* Hg2 S1 Se1 Te2 Zn2 [P3m1]: HSE06 calculated lowest direct band-gap energy E_dir 0.608 eV
* orthorhombic perovskite barium titanate, +1.5% uniaxial deformation along [010]: PBEsol calculated lowest direct band-gap energy E_dir 2.679 eV; vs experiment: unstrained BaTiO3 (P4mm): smallest direct gap 3.05 eV (298 K, optical absorption)
* GeSi3O8 [Immm]: HSE06 calculated lowest direct band-gap energy E_dir 5.788 eV
* Zn2PCl [P3m1], -0.75% biaxial strain in the (0001) plane: HSE06 calculated lowest direct band-gap energy E_dir 0.400 eV
* Ga3 In2 N5 [R-3m]: AM05 calculated lowest direct band-gap energy E_dir 0.667 eV; vs experiment: Ga3 In2 N5 (alloy, P63mc): band gap 2.05 eV (film, optical transmission)
* wurtzite lithium bromide [P63mc]: HSE06@PBE calculated lowest direct band-gap energy E_dir 5.971 eV; vs experiment: LiBr (NaCl structure, Fm-3m): band gap 7.6 eV
* WMoO6 [P21]: rSCAN calculated lowest direct band-gap energy E_dir 1.618 eV
* half-Heusler ScAuSn: HSE06 calculated lowest direct band-gap energy E_dir 1.730 eV
* InAlP2 [P3m1]: PBE calculated lowest direct band-gap energy E_dir 1.645 eV; vs experiment: In0.5Al0.5P (zincblende random alloy, F-43m): smallest direct gap 2.6 eV (film, low-temperature optical absorption)
* CdS [P63mc], started as P63mc: PBEsol calculated lowest direct band-gap energy E_dir 1.046 eV; vs experiment: CdS (zincblende, F-43m): band gap 2.53 eV (300 K, direct)
* antiferrodistortive strontium titanate: r²SCAN calculated lowest direct band-gap energy E_dir 2.306 eV; vs experiment: band gap 3.2 eV (single crystal, 4.2 K, spectroscopic ellipsometry)
* Ba1 Hf2 O6 Sr1 [P4/mmm], (001) in-plane biaxial strain of +1.5%: HSE06@PBE calculated lowest direct band-gap energy E_dir 5.605 eV
* Cd1 Mg1 O4 Zn2 [Pmm2]: HSE06@PBE calculated lowest direct band-gap energy E_dir 2.407 eV
* S2 Sn1 Zn1 [R3m], (0001) in-plane biaxial strain of -2.4%: HSE06@PBE calculated lowest direct band-gap energy E_dir 1.978 eV
* Ga1 In1 N4 Sc2 [I-4], pressure: 10 GPa: optB88-vdW calculated lowest direct band-gap energy E_dir 3.173 eV
* NaPO3 (sodium metaphosphate) [R-3c]: HSE06@PBE calculated lowest direct band-gap energy E_dir 5.821 eV